## SnGeSeTe (R3m, #160), (11-20) face, 4.2 Å thick layer
DFT (PBEsol) results
calculated smallest direct gap: 0.859 eV

## ZrSn$_2$PtSe$_8$ (P2/m, #10), 2D sheet, 2-layer-thick film
PBE+D3(BJ) results
calculated smallest direct gap: 0.445 eV

## GeSiO$_4$ (C2, #5), (001) face, 12.7 Å thick layer
HSE06@PBE results
calculated smallest direct gap: 5.062 eV

## SiS$_2$, (110) surface slab, around 14 Å in thickness
hybrid DFT (HSE06) results
calculated smallest direct gap: 3.577 eV

## SrCaSi (Pnma), (100) surface, 8.1 Å film
hybrid DFT (HSE06) results
calculated smallest direct gap: 0.571 eV

## alpha-GeS, 2D sheet, 5-layer-thick film
HSE06@PBE results
calculated smallest direct gap: 2.073 eV
lab value: bulk GeS (Pnma): smallest direct gap = 1.6 eV (single crystal, room-temperature absorption)

## HgTiN$_2$ (P3m1, #156), (11-20) face, 6.9 Å thick layer
hybrid DFT (HSE06) results
calculated smallest direct gap: 2.410 eV

## 3C-SiC, (110) face, H-terminated 4.7 Å slab
PBE0@PBE results
calculated smallest direct gap: 4.530 eV
lab value: bulk SiC (3C, F-43m): smallest direct gap = 5.8 eV (X5v-X1c critical point transition, assigned with band calculation, reflectivity)

## Al$_2$CS (P3m1, #156), (11-20) face, 3.5 Å thick layer
DFT (PBE) results
calculated smallest direct gap: 2.168 eV

## HfZrS4 (C2/m)
optB86b-vdW results
calculated smallest direct gap: 0.707 eV

## SnGeO$_4$ (P-42$_1$m, #113)
RPBE+D3 results
calculated smallest direct gap: 1.141 eV

## Pb$_2$SeTe (R-3m, #166), (11-20) face, 9.0 Å thick layer
HSEsol results
calculated smallest direct gap: 1.537 eV
lab value: bulk PbSe0.5Te0.5 (alloy, Fm-3m): band gap = 0.3 eV (300 K, optical gap)

## InSb, (110) surface slab, ca. 9 Å thick, outermost antimony exchanged for arsenic
DFT (PBE) results
calculated smallest direct gap: 0.585 eV

## rhombohedral GeTe, (11-20) face, 10.4 Å thick layer
DFT (r2SCAN) results
calculated smallest direct gap: 0.957 eV

## ferroelectric LiTaO$_3$ (R3c, #161), (11-20) face, 7.7 Å thick layer
PBE0@PBE results
calculated smallest direct gap: 5.680 eV
lab value: bulk LiTaO3 (R3c): smallest direct gap = 4.9 eV (298 K)

## cuprite-type Ag$_2$O
RPBE results
remark: doubtful: the gap is so narrow that the bands may be crossed or inverted
calculated smallest direct gap: 0.102 eV
lab value: band gap = 1.2 eV (approximate value)